Crystal, Symmetry, Case, Theory, Remark, Result, measured
monoclinic Mg₂PbSe₄Zn, "Pm, No. 6", -, HSE06, -, average nearest-neighbor distance at the 4-coordinate Mg site 2.591 Å, -
hexagonal SiZr₂, "P6₃/mmc, No. 194", -, r2SCAN, -, cell volume per atom 19 Å³/atom, SiZr2 (I4/mcm): volume = 19.39 Å³/atom (diffraction)
triclinic InPS₃Se, "P1, No. 1", -, PBEsol+D3(BJ), doubtful: it includes the strain energy of another functional's geometry, formation energy -0.4 eV/atom, -
rhombohedral Ge₂La₂Te, "R3̄m, No. 166", -, AM05, -, DOS near E_F (about ±0.2 eV) 0.416 states/eV per atom, -
monoclinic Br₄InKRb₂, "P2/m, No. 10", +1% uniaxial deformation along [001], PET-OMAD-S (machine-learned potential), -, cell volume per atom 37 Å³/atom, -
VMo2B2, P4/mbm, -, HISS+SOC, -, cell volume per atom 11 Å³/atom, -
hexagonal Al₆Sc₂Zr, "P6/mmm, No. 191", -, r2SCAN, -, intrinsic resistivity at 300 K 14 μΩ·cm, -
monoclinic CaK₂S₄Sn₂, "C2/m, No. 12", ε_biax = +2.4% in the (100) plane, PBEsol, -, maximum distance from S to its first-shell neighbors 2.813 Å; strain perpendicular to the (100) plane -2.994 %, -
tetragonal AuCa₂NRh, "P4/mmm, No. 123", -, PET-OMat-S (machine-learned potential), -, Voigt–Reuss–Hill shear modulus 42.50 GPa; polycrystalline Young's modulus (Hill) 108.4 GPa; single-crystal elastic constant C11 121.4 GPa; single-crystal elastic constant C12 29.71 GPa; single-crystal elastic constant C13 43.59 GPa; single-crystal elastic constant C33 318.3 GPa, -
monoclinic BrCl₅Cs₂Zr, "Cm, No. 8", -, PBEsol, -, formation energy -2.0 eV/atom, -
alpha-As2Te3, C2/m, +2% biaxial strain in the (001) plane, rVV10, -, E_strained − E_unstrained 3.959 meV atom⁻¹; average in-plane stress (tensile positive) 1.002 GPa, -
Cu2HgGeS2Te2, C2, -, PBEsol, -, lowest optical phonon frequency at Γ (imaginary shown as negative) 39.54 cm-1, -
orthorhombic Al₄GaN₅, "Immm, No. 71", -, LDA, -, hole eff. mass (directional harmonic avg.) 0.676 mₑ, -
monoclinic Ga₂Na₂OSe₃, "C2, No. 5", +0.5% uniaxial deformation along [010], r2SCAN, -, lowest optical phonon frequency at Γ (imaginary shown as negative) 63.83 cm-1; mean high-frequency relative permittivity 4.716; directionally averaged long-wavelength refractive index 2.172, -
LaYInZn, F-43m, -, PBEsol+SOC, -, formation energy -0.4 eV/atom, -
trigonal Be₃HgTe₆Zn₂, "P3m1, No. 156", -, r2SCAN, -, calculated band gap 1.1 eV, -